Computed values

At the HSE06 level, ordered AcOBr0.75Cl0.25 (I4mm) shows a computed bandgap energy of 5.59 eV. According to PBEsol, the (001) facet of low-temperature orthorhombic sodium cyanide (Pmmn) (film 19.4 angstroms in thickness) has a computed bandgap energy of 4.21 eV. According to r²SCAN, the neutral point defect Sb_{Cu} (site 1 of 3) in Ba2 Cu4 Ge1 Sb3 (P-4m2) (30 atoms per supercell) has a D(E) averaged from about 0.4 eV below to about 0.4 eV above EF of 0.327 states/eV per atom. At the r²SCAN level, CaBi2O6 (P-31m) shows a mean atomic volume of 14.8 Å^3/atom. At the PBEsol level, Se4 Si1 Y5 (I4/m) shows a D(E) averaged from about 0.2 eV below to about 0.2 eV above EF of 0.404 states/eV per atom, a GH of 47.15 GPa, an E_Hill of 118.7 GPa, an elastic constant C11 of 176.5 GPa, an elastic constant C12 of 44.37 GPa and an elastic constant C13 of 21.92 GPa. According to PBEsol, K2Pb2Ge2O7 (P-3) has an E_f of -1.67 eV/atom. At the r²SCAN level, the point defect P_{O} (next to 3 Ga and 1 Ni) in nickel gallium oxide (Imma) (1 in every 16 substituted) (remark: not the ground state) shows a computed largest eigenvalue gap in the neighborhood of the Fermi level of 0.408 eV and a computed E_LUMO − E_HOMO of 0.408 eV. In the lab, NiGa2O4 (alloy, Fd-3m) shows a band gap of 3.8 eV (film, spectroscopic ellipsometry). At the PBEsol level, the neutral point defect Vac_{Pd} (6-fold site) in As2 In1 Pd7 Sb2 (C2/m) (48 atoms per supercell) shows a D(E) averaged from about 0.4 eV below to about 0.4 eV above EF of 0.353 states/eV per atom. According to r²SCAN, the (010) surface of SrZn2Al5 (Immm) (14.6 Å film) has a mean nearest-neighbour (NN) spacing of 2.639 Å, a vertical distance between the film's topmost and bottommost nuclei of 13.55 Å and a separation of the closest pair of atoms of 2.511 Å. According to PET-OMAD-S (machine-learned potential), the neutral point defect Vac_{Nb} (site 2 of 5) in Al3 Nb12 Sn1 (Pmmm) (relative to the pure elements, supercell of 32 atoms) has a ΔEf of 2.00 eV. According to MS-B86bl, the point defect Cd_{Al} (10-fold site) in Al2 Pd1 (Pnma) (1 in every 16 substituted) (remark: doubtful: it includes the strain energy of another functional's geometry) has a substitution energy E_sub of 0.48 eV. At the r2SCAN+SOC level, the point defect C_{B} (10-fold site) in B3 Mo5 (Fmmm) (1 in every 12 substituted) shows a substitution energy E_sub of 2.04 eV. At the r²SCAN level, ScAu2Zn2Ga (P-3m1) shows a D(E) averaged from about 0.2 eV below to about 0.2 eV above EF of 0.346 states/eV per atom. At the HSEsol level, the (110) surface of MoPt3 (Pmmm) (4.5 Å film) shows a computed bandgap energy of 0.00 eV. According to MS0, Mo1 Ta1 W4 (P-3m1) (remark: doubtful: it includes the strain energy of another functional's geometry) has an E_f of -0.08 eV/atom. At the LDA level, InGaZnO4 (R3m) shows a computed largest eigenvalue gap in the neighborhood of the Fermi level of 1.328 eV and a computed E_LUMO − E_HOMO of 1.328 eV. In the lab, InGaZnO4 (R-3m) shows a band gap of 3.5 eV (single crystal). According to PET-OMat-S (machine-learned potential), the point defect Cl_{Se} (site 5 of 7) in ordered Hf0.75Zr0.25Se1.75Te0.25 (P3m1) (1 in every 21 substituted) (remark: doubtful: it includes the strain energy of another functional's geometry) has a substitution energy E_sub of -0.56 eV. At the SOGGA level, a 2D sheet of Hf1 Pt1 Se6 Sn1 (R3) (3L) shows a CBM depth below vacuum of 4.87 eV. According to r²SCAN, the (110) surface of AgBO2 (I-42d) (14.8 Å film) has an E_surf of 0.38 J/m². According to LDA, the (311) facet of L12 Ni3Fe (film 6.3 angstroms in thickness) has a net magnetic moment μ of 1.21 μ_B/atom. According to HISS, the (110) facet of F8 Fe2 Hf1 (I-42m) (film 7.0 angstroms in thickness) has a net magnetic moment μ of 0.73 μ_B/atom. At the AM05 level, Al2 Mg1 S2 Se2 (C2) shows an orientationally averaged effective hole mass (harmonic average) of 1.234 m_e and an E_mix (ref. MgAl2Se4 and MgAl2S4, both I-42m) of 1.806 meV atom⁻¹. At the WC level, Al1 Co4 La1 (P-6m2) shows a D(E) averaged from about 0.4 eV below to about 0.4 eV above EF of 1.179 states/eV per atom, a spin polarisation near the Fermi level of -54.61 % and a max. atomic spin moment ms of 1.343 μB. According to rev-vdW-DF2, ZrTi2AgN (P4/mmm) has a D(E) averaged from about 0.4 eV below to about 0.4 eV above EF of 0.821 states/eV per atom. According to r²SCAN, a (110) film of Zr2TiCu (about 11 Å thick, with Ag for the outermost Cu) has a D(E) averaged from about 0.2 eV below to about 0.2 eV above EF of 1.068 states/eV per atom. At the HSE06 level, Ce substituting for Ti in rock-salt TiC (Fm-3m) (1 in 16) shows a D(E) averaged from about 0.4 eV below to about 0.4 eV above EF of 0.114 states/eV per atom. According to HSE06, Ge1 Li2 Ra1 Se3 Te1 (Cm) has a computed bandgap energy of 2.00 eV. At the N12 level, the (100) facet of La1 Rh2 Si2 (I4/mmm) (film 8.2 angstroms in thickness) shows an E_vac − EF of 3.68 eV. According to HSE06, the (100) facet of Al1 Zn1 Zr2 (I4/mmm) (film 4.3 angstroms in thickness) has a computed bandgap energy of 0.00 eV. At the r2SCAN+rVV10 level, Ir3 Pt1 Si4 Zr2 (P-4m2) shows a D(E) averaged from about 0.4 eV below to about 0.4 eV above EF of 0.361 states/eV per atom. According to PBEsol, ordered TaW4.5Mo0.5 (P-3m1) (remark: without LO-TO splitting) has a highest optical phonon frequency at Γ of 236 1/cm. At the HSE06 level, Co1 In1 Sb1 (F-43m) shows a D(E) averaged from about 0.4 eV below to about 0.4 eV above EF of 0.470 states/eV per atom.